orthorhombic Cr2S2ICl [No. 25] / r2SCAN+rVV10 / volume per atom: 23 Å3/atom
Y2IrSn [P21/m] / r2SCAN / K0: 79 GPa
Na2TmWO4(PO4) [Ibca] / r2SCAN / mean net atomic charge of Na from Bader analysis: 0.91 e / mean net atomic charge of Tm from Bader analysis: 2.29 e / mean net atomic charge of W from Bader analysis: 2.94 e / mean net atomic charge of P from Bader analysis: 3.88 e / mean net atomic charge of O from Bader analysis: -1.37 e
hexagonal AuZn3 [No. 194] / r2SCAN / volume per atom: 15 Å3/atom; vs experiment: AuZn3 (Pm-3n): volume = 15.43 Å³/atom (diffraction)
Ti2MnAl [P4/mmm] / r2SCAN / C11: 277 GPa / C12: 85.2 GPa / C13: 114 GPa / C33: 205 GPa / C44: 87.2 GPa / C66: 102 GPa
RbCu2OsCl8 [P-1] / r2SCAN+U+rVV10 / N(EF) with SOC: 0.17 per eV per atom
Ba2EuI6 [P-62m] / r2SCAN+rVV10 / occupation n_5p per Ba atom: 6.0 / band center ε_5p − E_VBM of occupied Ba states: -14.77 eV / occupation n_5d per Eu atom: 1.3 / occupation n_4f per Eu atom: 7.0 / band center ε_4f − E_VBM of occupied Eu states: -0.04 eV / occupation n_5p per I atom: 5.6
La8IrPt3Te4 [R-3m] / r2SCAN+rVV10 / elastic shear modulus: 25.8 GPa / Young's modulus (Y): 68.4 GPa / ν: 0.33 / mass density: 8.15 g/cm³ / bulk modulus B: 64.9 GPa / AU: 0.36
orthorhombic Ca2Mg3Zn4 [No. 64] / r2SCAN / occupation n_3d per Zn atom: 10 / Zn 3d-band center vs. EF (occupied states): -7.41 eV
Ca2AgAu3Sn4 [P-4m2] / r2SCAN / elastic shear modulus: 11.6 GPa / Young's modulus (Y): 33.1 GPa / ν: 0.42 / mass density: 8.61 g/cm³ / bulk modulus B: 67.3 GPa / AU: 0.57
Mn2Au [I4/mmm] / r2SCAN / imaginary dielectric function ε2 (interband only) at 3 eV: 13 / imaginary dielectric function ε2 (interband only) at 5 eV: 6.1
tetragonal lithium ytterbium tetrafluoride / r2SCAN shifted to the HSE06 gap / long-wavelength index of refraction: 1.44 / electronic dielectric constant: 2.07 / n at 589 nm: 1.44 / static electronic birefringence: 0.011 / Δn at 589 nm: 0.012 / Vd: 160
C20H17NO [P-1] / r2SCAN+rVV10 / splitting of the top two valence bands: 0.01 eV
orthorhombic RaCeS3 [No. 62] / r2SCAN+rVV10 / volume per atom: 29 Å3/atom
RhIrP6 [C2/m] / r2SCAN / principal EFG component Vzz at the Rh site: -3.43 ×10²¹ V/m² / η of the EFG at Rh: 0.13
C10H14N4O4S [Fdd2] / r2SCAN+rVV10 / electron DOS mass mde: 11 m0 / conduction-band effective DOS at 300 K: 9.4e+20 cm^-3 / E_CB2 − E_CB1: 0.00 eV / hole mass: 8.2 m0 / density of states effective mass of holes: 9.5 m0 / 300 K effective density of valence-band states NV: 7.4e+20 cm^-3
CsHg2Br5 [P21/m] / r2SCAN+rVV10 / ΔHf: -0.9 eV per atom
SbCl5 [P63/mmc] / HSE06 / calculated Eg: 2.9 eV
tetragonal CaNi4Ga8 [No. 139] / r2SCAN / occupation n_3d per Ni atom: 8.9 / Ni 3d-band center vs. EF (occupied states): -2.17 eV / occupation n_4s per Ga atom: 1.1 / Ga 4s-band center vs. EF (occupied states): -7.04 eV / occupation n_4p per Ga atom: 2.3 / Ga 4p-band center vs. EF (occupied states): -4.27 eV
monoclinic Ba2SiPo2S2 [No. 11] / r2SCAN+rVV10 / volume per atom: 32 Å3/atom
RhVO4 [Pnc2] / r2SCAN / volume per atom: 10 Å3/atom
MgAuAl2 [Cmcm] / r2SCAN / occupation n_5d per Au atom: 9.6 / Au 5d-band center vs. EF (occupied states): -6.23 eV / occupation n_3p per Al atom: 2.6 / Al 3p-band center vs. EF (occupied states): -3.65 eV
BiAmO3 [C2/m] / r2SCAN / electron DOS mass mde: 6.8 m0 / conduction-band effective DOS at 300 K: 4.5e+20 cm^-3 / energy distance to the next-lowest conduction band with the same spin orientation: 0.00 eV / hole mass: 4.1 m0 / density of states effective mass of holes: 7.6 m0 / 300 K effective density of valence-band states NV: 5.2e+20 cm^-3
HfTi4Al [Cmmm] / r2SCAN / net magnetization: 0.0 Bohr magnetons per atom